DFT results

Calculations on coesite (SiO2) (C2/c) (ε_biax = -1% in the (010) plane) with PET-OMat-S+D3(BJ) (machine-learned potential) yield an average volume per atom of 11 Å³/atom. When unstrained SiO2 (C2/c) is measured, the volume is 11.45 Å³/atom (diffraction).
With GGA-PBEsol, we obtain for MgZn2O3 (I-4m2) an average volume per atom of 12 Å³/atom.
Calculations on PdSn2 (Fm-3m) (+1.5% uniaxial strain along [001]) with PET-OMAD-S (machine-learned potential) yield an average volume per atom of 22 Å³/atom. In the lab, unstrained PdSn2 (I41/acd) shows a volume of 21.37 Å³/atom (diffraction).
Calculations on WCs2O2S2 (C2/c) with GGA-PBEsol yield an average volume per atom of 28 Å³/atom.
Calculations on BiLa3Sc4O12 (P1) (ε_biax = +1% in the (001) plane) with PET-MAD-S 1.6 (machine-learned potential) yield an average volume per atom of 14 Å³/atom.
With GGA-PBEsol, we obtain for VNb2B4 (Immm) an average volume per atom of 10 Å³/atom.
With vdW-DF-C09, we obtain for CuAu2 (C2/m) (remark: doubtful: it relaxed to a cell whose proportions differ from the given one's by over 8%) an average volume per atom of 15 Å³/atom.
Calculations on HfMgSb (P4/nmm) with MS-B86bl yield an average volume per atom of 23 Å³/atom.